Computed values

Formula	Symmetry	Case	Theory	Cell volume per atom [Å³/atom]	expt.
orthorhombic lithium tantalum niobium oxide Li2TaNbO6	Amm2	-0.75% (100) biaxial strain	PBEsol	13.8	-
orthorhombic strontium lead tin oxide SrPbSn2O6	Pmm2	-	MACE-MPA-0 (machine-learned potential)	14.1	-
monoclinic scandium indium nitride Sc3In2N5	C2/m	-	PET-OMAD-S (machine-learned potential)	11.7	-
rhombohedral magnesium zinc oxide Mg2Zn3O5	R3m	at p = 1.5 GPa	MACE-MPA-0 (machine-learned potential)	12.2	-
rhombohedral magnesium sulfide MgS	R3m	-	r²SCAN+D3(BJ)	22.3	MgS (Fm-3m): volume = 17.61 Å³/atom (diffraction)
PbSe	F-43m	-	rev-vdW-DF2	40.0	PbSe (Fm-3m): volume = 28.71 Å³/atom (diffraction)
monoclinic Nb4CN3	C2/m	C2/m ordered phase	PET-MAD-S 1.6 (machine-learned potential)	10.9	-
trigonal calcium niobium oxide Ca4Nb2O9	P-3m1	-	PBE	14.5	-
cubic cesium thallium fluoride CsTlF3	Pm-3m	-	PBE+D3(BJ)	21.5	-
tetragonal Ga2BC2	I4/mmm	-	PBEsol	10.9	-
Ge2C	P3m1	at 2 GPa	MACE-MPA-0 (machine-learned potential)	15.0	-
tetragonal CsO2	I4/mmm	at p = 2 GPa	r2SCAN	21.5	CsO2 (I4/mmm) at ambient pressure: volume = 24.55 Å³/atom (diffraction)